Simulation summary

compound; symmetry; case; functional; calculated band gap [eV]; experiment
AlRuMnW; F-43m; -; DFT-PBEsol; 0.00; -
MoWNb2C4; Cm; -; HISS+SOC; 0.00; -
Mo3B4; Immm; -; DFT-PBEsol; 0.00; -
Ga2PAs; P3m1; (0001)-plane biaxial strain: +1%; EV93; 1.17; unstrained Ga2PAs (alloy, F-43m): band gap = 2.0 eV (300 K)
GeSi2C3; Cm; (001)-plane biaxial strain: +1%; DFT-HSE06; 1.22; -
AgYSSe; Cmm2; +2.25% [010] uniaxial strain; WC; 0.79; -
Ta2O5; Pmmn; at 20 GPa; DFT-HSE06; 3.77; Ta2O5 (phase not stated) at ambient pressure: band gap = 3.9 eV
Ba2ZnSn; Fm-3m; -; HSE12+SOC; 0.20; -
AlSc2F9; P-3m1; (0001)-plane biaxial strain: -0.8%; DFT-HSE06; 8.96; -
ZnGaFe4; P-1; -; HSEsol; 0.00; -
AlInN2; R3m; (10-10)-plane biaxial strain: -1.6%; evGW0@r2SCAN; 2.01; Al0.5In0.5N (alloy, wurtzite, P63mc): optical gap = 2.56 eV (film, sputtered on sapphire, degenerate n-type 10^20-10^21 cm-3, Burstein-Moss shifted)
cubic Hf3N4; -; +3% [110] uniaxial strain; TASK; 1.71; unstrained Hf3N4 (cubic (c-Hf3N4), I-43d): band gap = 1.8 eV